First-principles data

CsIBr2 in R-3m by r²SCAN+D4+SOC => calculated minimum direct energy gap 2.346 eV
WAl3 in I4/mmm, #139 by PET-OMAD-S (machine-learned potential) => cell volume per atom 14.9 A^3/atom
LaAuZn2In in I-4m2, #119, point defect Pb_In, 1/5 substitution by PET-OMat-S (machine-learned potential) => substitutional energy 0.32 eV
RbCl2F(0 1 0) surface in Cm, #8, t_film = 4.6 Å by DFT-PBEsol => ionisation energy 6.65 eV
Ba4CaF10 in I4/m, (100) surface, 9.5 Å film by DFT-PBEsol => surface energy σ 0.89 J m-2
W2Mo2GeSi7 in Cm, #8, neutral point defect Vac_Si (next to 2 Mo, 5 Si and 3 W), 36-atom host supercell, chemical potentials taken from the elemental phases by DFT-r2SCAN => E_f 2.79 eV
TiMnFe2Ir2Al2 in P-4m2 by PBEsol+DMFT => largest long-lived d-shell local moment in the paramagnetic state 3.237 μ_B, maximum instantaneous local moment of a d shell 3.468 μ_B
Zr2TiSi2 in P4/mbm, #127 by rSCAN (remark: doubtful: it includes the strain energy of another functional's geometry) => formation enthalpy -0.91 eV per atom
ZrNiAl in P-62m, #189, point defect Au_Ni (6-fold site), doped with 11.1% gold by DFT-r2SCAN => DOS near E_F (about ±0.4 eV) 0.503 states/eV per atom
Mo2AsP2 in Cm, #8 by PET-OMat-S (machine-learned potential) => VRH shear modulus G 80.42 GPa, Young's modulus E in the Hill approximation 196.2 GPa, highest Gamma-point phonon wavenumber of the calculated cell 430.5 cm⁻¹, excess enthalpy over a mechanical mixture of C2/m Mo2P3 and C2/m Mo2As3 7.580 meV/atom, ν (Hill average) 0.220, longitudinal sound velocity v_l (polycrystalline) 5.765 km s⁻¹
Pu3Ga in Pm-3m, (311) surface, 8.0 Å film by DFT-r2SCAN (remark: not the ground state) => net magnetization 4.53 μ_B/atom
NbIr2Cu, (100) slab, thickness ≈ 8 Å, indexed as {110} in the underlying tetragonal cell, Ag substituted for the outermost Cu by DFT-r2SCAN => work function 4.63 eV
LaNi4Ge2(1 0 1) surface in I4/mcm, #140, t_film = 7.8 Å by DFT-HSE06 => calculated E_g 0.00 eV
CdHgTe2(1 1 0) surface in I-42d, #122, t_film = 11.5 Å by DFT-PBEsol => E_vac − E_CBM 4.22 eV
dicalcium plumbide(1 0 0) surface in Pnma, #62, t_film = 7.4 Å by DFT-PBEsol => E_vac − E_CBM 2.74 eV
ilmenite zinc metastannate, point defect W_Zn, 1/8 substitution by GW (G0W0@r²SCAN) => calculated largest eigenvalue gap in the neighborhood of the Fermi level 1.843 eV, calculated E_LUMO − E_HOMO 1.051 eV [measured: undoped ZnSnO3 (R-3): band gap 3.7 eV (powder, optical absorption)]